Calculated properties

When ZnSnO3 (R32) is calculated with PBEsol, the Debye temperature derived from elastic moduli is 430.1 K. We ran r2SCAN on AlB₂As₃ (P3m1, No. 156) and found that its Debye temperature derived from elastic moduli is 542.6 K. When TaSbO₅ (Amm2, No. 38) is calculated with PBEsol+U, the Debye temperature derived from elastic moduli is 409.0 K. We ran SevenNet-0 (machine-learned potential) on In₆P₃AsSb₂ (Pm, No. 6) and found that its Debye temperature derived from elastic moduli is 188.1 K. We ran PBEsol on SbB₃O₆ (C2, No. 5) and found that its Debye temperature derived from elastic moduli is 446.5 K. When AlNbO₄ (P2/c, No. 13) is calculated with WC, the Debye temperature derived from elastic moduli is 664.1 K. When ordered GaP₀.₈As₀.₂ (Imm2, No. 44) is calculated with GFN1-xTB (tight binding), the Debye temperature derived from elastic moduli is 357.6 K. We ran PBEsol on CaIn₂Te₄ (I4̄, No. 82) and found that its Debye temperature derived from elastic moduli is 111.0 K. We ran PBEsol on orthorhombic Li₂NiO₂ and found that its Debye temperature derived from elastic moduli is 599.2 K. When GeHf₅N₈ (Pm, No. 6) is calculated with PBE, the Debye temperature derived from elastic moduli is 313.6 K. We ran MACE-MPA-0 (machine-learned potential) on GaAlBAs₃ (C222₁, No. 20) and found that its Debye temperature derived from elastic moduli is 347.2 K. When TaP₄ (P4/mmm, No. 123) is calculated with MACE-MPA-0 (machine-learned potential), the Debye temperature derived from elastic moduli is 435.8 K. When In₂B₃P₅ (Imm2, No. 44) is calculated with PET-OMAD-S (machine-learned potential), the Debye temperature derived from elastic moduli is 504.5 K. When SnGe4Si7 (Cm) is calculated with GFN1-xTB (tight binding), the Debye temperature derived from elastic moduli is 368.1 K. We ran GFN1-xTB (tight binding) on Ga5AlN6 (Cm) and found that its Debye temperature derived from elastic moduli is 458.8 K. We ran PBEsol+D3(BJ) on ordered In₀.₅Al₀.₅As (P3m1, No. 156) and found that its Debye temperature derived from elastic moduli is 289.7 K. We ran GFN1-xTB (tight binding) on Al₇P₆As (Cm, No. 8) and found that its Debye temperature derived from elastic moduli is 458.0 K. We ran PBEsol on Ce₃TiO₈ (C2/m, No. 12) and found that its Debye temperature derived from elastic moduli is 378.9 K. When HfZrO4 (Pmmn) is calculated with PBEsol, the Debye temperature derived from elastic moduli is 435.6 K. When TaTiC₂ (P4/mmm, No. 123) is calculated with r2SCAN, the Debye temperature derived from elastic moduli is 714.2 K. When O'3-NaNiO2 (C2/m) is calculated with PBE, the Debye temperature derived from elastic moduli is 566.3 K. When ordered Mg₀.₂₅Cd₀.₂₅Zn₀.₅S (P3m1, No. 156) is calculated with PBE, the Debye temperature derived from elastic moduli is 296.6 K. When Pb2Pd (I4/mmm) is calculated with PBE+D3(BJ), the Debye temperature derived from elastic moduli is 123.9 K. Experiment gives Pb2Pd (I4/mcm) a Debye temperature of 152 K (calorimetric, low-temperature specific heat). We ran GFN1-xTB (tight binding) on ordered Sn₀.₅Si₁.₅GeC (Cmm2, No. 35) and found that its Debye temperature derived from elastic moduli is 419.0 K.